Q: What does LDA give for potassium hexafluorostannate(IV) [Fm3̄m, #225] (remark: doubtful)?
A: The direction-averaged hole mass mh (harmonic mean) is 3.724 m0.

Task: estimate the rigid-ion Morse (force field) result for SnGeO₄ [Cmmm, #65] (-1.2% biaxial strain in the (100) plane).
Answer: strain energy Es 4.711 meV/atom and mean in-plane normal stress in the tension-positive convention -6.045 GPa

Task: estimate the revM06 result for Na3Eu3Sb2Bi [P-62m].
Answer: net magnetization 2.33 Bohr magnetons per atom

Task: estimate the PBEsol result for PrCsS₂ [R3̄m, #166] (at 1 GPa).
Answer: cell volume per atom 29.3 Å³/atom

Task: estimate the HSE06 result for rock-salt gallium(III) nitride [Fm3̄m, #225] (+1.5% biaxial strain in the (110) plane, other dimensions held).
Answer: nearest-neighbor distance averaged over all atoms 2.120 Å, shortest center-to-vertex distance in the Ga coordination polyhedron 2.120 Å and maximum first-shell bond length around gallium 2.136 Å

Q: What does PBEsol give for CuGaCl3Br [P1] (remark: without LO-TO splitting)?
A: The maximum zone-center phonon frequency (no LO-TO splitting) is 345 cm⁻¹.

Q: What does r2SCAN give for ScCsH₂P₂O₈ [P2₁/c, #14] (+4.5% uniaxial strain along [100])?
A: The maximum first-shell bond length around phosphorus is 1.608 Å and the average strain perpendicular to the loading direction is -1.183 %.

Task: estimate the PBEsol result for wurtzite InAs [P63mc] (+1% uniaxial strain along [0001]).
Answer: cell volume per atom 28.2 Å³/atom
In the lab, unstrained InAs (F-43m) shows a volume of 27.79 Å³/atom (diffraction).